{"formula": "USi2", "sg": "I41/amd", "expt.": "formation enthalpy -128.1 kJ/mol (tellurium reaction calorimetry)", "xc": "r²SCAN, corrected for spin-orbit coupling", "formation energy [eV/atom]": -0.43}